Computed values

With PBEsol, we obtain for cinnabar CdTe in P3$_1$21 (on the lattice of HgTe) a bulk modulus of 33 GPa. In the lab, unstrained CdTe (cubic, F-43m) shows a bulk modulus of 42.4 GPa (298 K).
With CHGNet 0.3.0 (machine-learned potential), we obtain for rutile MnF$_2$ in P4$_2$/mnm a bulk modulus of 61 GPa. Experimentally, it has a bulk modulus of 86 GPa.
Calculations on ordered Sn$_{0.5}$Ge$_{0.25}$Si$_{0.25}$O$_2$ in Cmm2 with PBEsol yield a bulk modulus of 218 GPa.
Calculations on ScAlO$_3$ in Cm with MACE-MPA-0+D3(BJ) (machine-learned potential) yield a bulk modulus of 135 GPa. In the lab, ScAlO3 (Pnma) shows a bulk modulus of 218 GPa (isothermal equation of state from diffraction to 5.2 GPa).